{"compound": "C₆H₈O₄", "space_group": "No. 1", "system": "3 GPa", "method": "r2SCAN+D3(BJ)", "remark": "doubtful: the cell's symmetry or starting geometry may have kept it from a lower structure", "electron effective mass [electron masses]": 2.33}
{"compound": "rock-salt NbC", "system": "ε_biax = +0.8% in the (110) plane", "measured": "unstrained NbC (Fm-3m): volume 11.16 Å³/atom (diffraction)", "method": "MS-PBEl", "volume [Å³ per atom]": 11.3}